trigonal Al5CuAgIr (P3m1)
functional: r²SCAN
cell volume per atom: 15.6 Å³ per atom

rhombohedral Ni4CaSb2 (R-3m)
functional: PBEsol
cell volume per atom: 16.6 Å³ per atom

monoclinic Ni7Ta (C2/m), alternating spin-up and spin-down (010) planes
functional: PBEsol
cell volume per atom: 11.1 Å³ per atom

orthorhombic Co2CrB4 (Immm)
functional: HISS
cell volume per atom: 7.3 Å³ per atom

H5AsCl2 (Imm2)
functional: rev-vdW-DF2
cell volume per atom: 19.3 Å³ per atom

spinel Cr2CuSe4
functional: PET-OMat-S (machine-learned potential)
cell volume per atom: 20.1 Å³ per atom
experimental value: volume 19.72 Å³/atom (293 K, diffraction)

tetragonal ordered InAlAs0.5P2.5 (I-4m2)
functional: r2SCAN+SOC
cell volume per atom: 22.7 Å³ per atom

hexagonal germanium(II) selenide (P6_3/mmc), 2 GPa
functional: rev-vdW-DF2
cell volume per atom: 22.2 Å³ per atom
experimental value: GeSe (Pnma) at ambient pressure: volume 22.91 Å³/atom (diffraction)